Calculated properties

formula  symmetry  theory  atomic volume [A^3/atom]  lab value
Zr2FeAl3  P63/mmc  r2SCAN  17  -
Li3Mo2N4  R-3m  r2SCAN  9  -
MgTiN2  R-3m  r2SCAN  10  -
Ta4AlC3  P63/mmc  r2SCAN  13  volume 12.64 Å³/atom (293 K, diffraction)
CrWI6  R3  r2SCAN+rVV10  35  -
Na3LaSb2  I-42d  r2SCAN+rVV10  34  -
UPt2GaSi  P4/nmm  PBEsol  17  -
Ce3Ni6Si2  Im-3m  r2SCAN  15  volume 15.80 Å³/atom (diffraction)
Lu5Sn3  P63/mcm  r2SCAN  26  -
K2SO4 (dipotassium sulfate)  P-3m1  r2SCAN+rVV10  16  K2SO4 (Pnma): volume 15.36 Å³/atom (200 K, diffraction)
Li3Ni4O7  R3  r2SCAN  8  -
BaYb2Lu2O6  Cmcm  r2SCAN  15  -